First-principles data

Crystal  Space group  System  Method  Result  measured
orthorhombic aluminum orthovanadate  #65  -  DFT-r2SCAN  directionally averaged hole effective mass (harmonic mean) 1.708 m0  -
trigonal AuScSeTe  #156  at 2 GPa  DFT-PBE  crystal density 6.736 g cm⁻³; mean distance to the closest neighbouring atom 2.642 Å; avg. NN distance at the Sc site (4 neighbors) 2.754 Å  -
orthorhombic ordered Zr0.25Hf0.75O2  #65  +1.8% shear strain between [001] and [100]  PBE0@PBE  calculated lowest direct band-gap energy E_dir 6.398 eV  -
monoclinic ordered FeGa1.5Al1.5  #10  +1% biaxial strain in the (001) plane  DFT-PBE  lattice constant a 6.339 Å; b-axis length 6.546 Å; lattice constant c 6.242 Å; crystal density 5.152 g cm⁻³; mean distance to the closest neighbouring atom 2.387 Å; shortest center-to-vertex distance in the Fe coordination polyhedron 2.361 Å  -
delta-gallium(II) selenide  -  -0.5% uniaxial strain along [11-20]  r²SCAN+D3(BJ)  directionally averaged hole effective mass (harmonic mean) 0.313 m0; strain-induced change in total energy 0.218 meV per atom; applied uniaxial stress (σ > 0 for tension) -0.494 GPa  GaSe (P63mc): hole mass = 1.33 m_e (film, 2 layers, in the basal plane, room-temperature ARPES)
hexagonal La2MoN2O2  #187  -  LAK  D(E) averaged from about 0.2 eV below to about 0.2 eV above E_F 0.121 states/eV per atom; largest local magnetic moment (spin contribution) 1.308 Bohr magnetons  -
tetragonal Li2ZnSnSe4  #82  -  DFT-HSE06  calculated band gap 2.43 eV  Li2ZnSnSe4 (Pc): band gap = 2.0 eV (powder, diffuse reflectance)
rhombohedral Ti4WC5  #166  +0.8% biaxial strain in the (0001) plane  DFT-PBE  average volume per atom 10.3 Å3/atom  -